First-principles data

crystal & symmetry & system & functional & remark & result & measured \\
\hline
hexagonal ordered InSe₀.₇₅S₀.₂₅ & No. 187 & As dopant on a Se site (As(Se)) (site 2 of 3), 1 out of 18 & r2SCAN+D3(BJ) & - & lattice constant a 4.004 Å; lattice constant c 33.17 Å; mean distance from the doped site to its 3 nearest neighbours 2.572 Å; change in volume per atom -0.231 % & - \\
GaMo₂C MAX phase & - & W dopant on a Mo site (W(Mo)), 1 out of 16 & r2SCAN & - & lattice constant a 3.059 Å; lattice constant c 13.07 Å; mean distance from the doped site to its 3 nearest neighbours 2.100 Å; change in volume per atom 0.009 % & - \\
trigonal RhYMg & No. 157 & Zr dopant on an Y site (Zr(Y)), 1 out of 9 & r2SCAN & - & lattice constant a 7.286 Å; lattice constant c 3.987 Å; mean distance from the doped site to its 11 nearest neighbours 3.047 Å; change in volume per atom -1.163 % & - \\
triclinic ReMo₃S₆Te₂ & No. 1 & Cl dopant on a S site (Cl(S)) (site 6 of 6), 1 out of 12 & r2SCAN+D3(BJ) & - & lattice constant a 3.234 Å; lattice constant b 5.642 Å; lattice constant c 13.47 Å; mean distance from the doped site to its 3 nearest neighbours 2.515 Å; change in volume per atom 0.583 % & - \\
monoclinic SnCoAc₂O₆ & No. 12 & - & r2SCAN & not the ground state & lattice constant a 9.991 Å; lattice constant b 5.728 Å; lattice constant c 5.816 Å & - \\
MoAlSb & I4mm & - & r2SCAN & - & lattice constant a 3.453 Å; lattice constant c 8.583 Å; density 7.942 g/cm³; mean distance to the nearest neighbour 2.771 Å; shortest distance between two atoms 2.760 Å & - \\
hexagonal Co₃Sc₂Si & No. 194 & - & r2SCAN & - & lattice constant a 4.983 Å; lattice constant c 7.415 Å & a = 4.945, c = 7.91 Å \\
tetragonal MoNb₅Ti₂ & No. 139 & Hf dopant on a Nb site (Hf(Nb)) (14-fold site), 1 out of 20 & r2SCAN & - & lattice constant a 4.625 Å; lattice constant c 13.12 Å; mean distance from the doped site to its 14 nearest neighbours 3.060 Å; change in volume per atom 0.676 % & - \\
TiAl3-type InPd₃ & - & Rh dopant on a Pd site (Rh(Pd)) (site 2 of 2), 1 out of 24 & r2SCAN & - & lattice constant a 4.112 Å; lattice constant c 7.545 Å; mean distance from the doped site to its 12 nearest neighbours 2.820 Å; change in volume per atom -0.192 % & - \\
melilite-type CoCa₂Si₂O₇ & - & Al dopant on a Co site (Al(Co)), 1 out of 4 & r2SCAN & - & lattice constant a 7.804 Å; lattice constant c 5.003 Å; mean distance from the doped site to its 4 nearest neighbours 1.756 Å; change in volume per atom -0.281 % & - \\
tetragonal Ta₂ZrC₃ & No. 139 & - & r2SCAN & - & lattice constant a 3.213 Å; lattice constant c 13.60 Å & - \\
trigonal ordered In₀.₇₅Ga₀.₂₅P₀.₅Sb₀.₅ & No. 156 & - & r2SCAN & - & lattice constant a 4.317 Å; lattice constant c 14.26 Å & - \\